First-principles data

When TiN(111), with a full layer of O in the places of the next N is calculated with rev-vdW-DF2 (remark: an idealized termination), the vacuum work function is 5.91 eV.

When the (101) surface of IrSi in Pnma (outer planes as cut: Ir2/Si/Si/Si at depths of 0.0/0.2/0.7/1.7 Å, axes: 5.6 × 3.3 × 6.3 Å) is calculated with RPBE//rev-vdW-DF2 (remark: not checked against measurements), the vacuum work function is 4.53 eV. In experiments on IrSi (Pnma), the work function is 5.08 eV (photoemission in UHV).

We ran RPBE on Rh(111) with a top layer of composition Rh0.75Ta0.25 (remark: the added element's arrangement is assumed) and found that its vacuum work function is 4.84 eV.

When (100)-oriented Mo is calculated with DFT-PBEsol, the vacuum work function is 4.10 eV.

When (110)-oriented Pt is calculated with r2SCAN+rVV10 (remark: the slab's magnetism may be an artefact), the vacuum work function is 5.28 eV.

We ran rev-vdW-DF2 on TaSi₂ (10-10) in P6₄22, hexagonal (outer planes as cut: Ta2/Si/Si2/Ta at depths of 0.0/0.8/1.4/2.1 Å) (remark: not checked against measurements) and found that its vacuum work function is 4.27 eV. Experiment gives TaSi2 (P6422) a work function of 4.75 eV.

When CoSi₂ (113) (fluorite structure, unreconstructed, vicinal to (111), terraces terminated by a complete Si-Co-Si trilayer, third most stable edge termination in PBEsol at mid-range chemical potentials, lowest-coordinated atom 4-fold Co, Si deficit of 1 per period relative to bulk plus terraces) is calculated with r2SCAN+rVV10 on rescaled PBEsol geometries (remark: not checked against measurements), the vacuum work function is 4.18 eV.

When (0001) cleavage through a layer of interstitial H in Ru in P6₃/mmc, hexagonal (after cleavage and relaxation with H left on the surface, electrically neutral slab, plane-to-plane distance 2.13 Å where cut, H areal density in the plane 15.79 atoms/nm² or 1 per primitive mesh) is calculated with DFT (r2SCAN), the vacuum work function (of the face with H) is 5.03 eV.

When Al₃Ni₂ (11-21) in P-3m1, trigonal (outer planes as cut: Al/Ni/Al/Al at depths of 0.0/0.3/0.7/1.2 Å, axes: 4.0 × 4.0 × 4.9 Å) is calculated with optB88-vdW//rev-vdW-DF2 (remark: not checked against measurements), the vacuum work function is 4.53 eV.

We ran r2SCAN+rVV10//rev-vdW-DF2 on Ir (111) in Fm-3m, cubic (remark: not checked against measurements) and found that its vacuum work function is 5.62 eV. In the lab, Ir (fcc, Fm-3m) shows a work function of 5.7 eV ((111) face).

When two layers of pseudomorphic Mo on W(110) is calculated with DFT-PBEsol (remark: the added element's arrangement is assumed), the vacuum work function is 4.62 eV.

We ran optB88-vdW//rev-vdW-DF2 on HfSi (011) in Pnma, orthorhombic (outer planes as cut: Si2/Si2/Hf2/Hf2 at depths of 0.0/0.7/1.5/2.2 Å, axes: 6.9 × 3.8 × 5.2 Å) (remark: not checked against measurements) and found that its vacuum work function is 5.19 eV.